Calculated properties

| Formula | Symmetry | System | Theory | Calculated Eg [eV] | lab value |
|---|---|---|---|---|---|
| TaZrTe2S2 | P2/m, monoclinic | - | r2SCAN+rVV10 | 0.00 | - |
| Ga5As2Sb3 | R3m | (11-20) surface, 8.5 Å film | DFT-PBE | 0.72 | - |
| Ba2LaTaO6 | C2/m | (010) surface, 6.1 Å film | HSE06@PBE | 3.70 | - |
| BP | P6_3/mmc, hexagonal | free-standing 2D crystal, 2L | rVV10 | 0.52 | bulk BP (F-43m): band gap = 2.0 eV (300 K) |